First-principles data

We ran LDA on hexagonal GeSb4Te7 in P-3m1 and found that its volume is 30.3 Å³ per atom.

Measurements on Bi (R-3m) find a volume of 35.07 Å³/atom (78 K, diffraction). We ran SCAN on bismuth in Fm-3m, #225 and found that its volume is 30.9 Å³ per atom.

Experimentally, unstrained SbSBr (Pnma) has a volume of 26.75 Å³/atom (diffraction). When antimony sulfobromide in Pnma, #62 (biaxial ε∥ = +2%, (010) plane) is calculated with PET-OMAD-S+D3(BJ) (machine-learned potential), the volume is 24.7 Å³ per atom.

We ran MACE-MPA-0 (machine-learned potential) on Sn5Ge7 in Cm and found that its volume is 28.2 Å³ per atom.

We ran PBE+D3(BJ) on ZnSn2MgO4 in P4/nmm, #129 and found that its volume is 14.7 Å³ per atom.

When RuRhNi2Al4 in R-3m is calculated with PBE, the volume is 12.9 Å³ per atom.

When HgZn3S2Se2 in Cm, #8 is calculated with r2SCAN, the volume is 22.6 Å³ per atom.

In experiments on As (Cmce) at ambient pressure, the volume is 22.13 Å³/atom (diffraction). When arsenic in Cmce, #64 (P = 2 GPa) is calculated with PBE+D3(BJ), the volume is 20.6 Å³ per atom.

Measurements on unstrained InFeO3 (P63/mmc) find a volume of 11.67 Å³/atom (296 K, diffraction). We ran r2SCAN on LiNbO3-type InFeO3 in R3c (-1% biaxial strain in the (11-20) plane) (remark: not the ground state) and found that its volume is 11.3 Å³ per atom.

We ran PET-OMat-S (machine-learned potential) on Pb4S3Se in Pmmm (-3.6% biaxial strain in the (001) plane) and found that its volume is 26.6 Å³ per atom.

We ran PBEsol on VHf in P-6m2, #187 and found that its volume is 17.9 Å³ per atom.

When GaSn in P63mc, #186 is calculated with PBE, the volume is 29.9 Å³ per atom.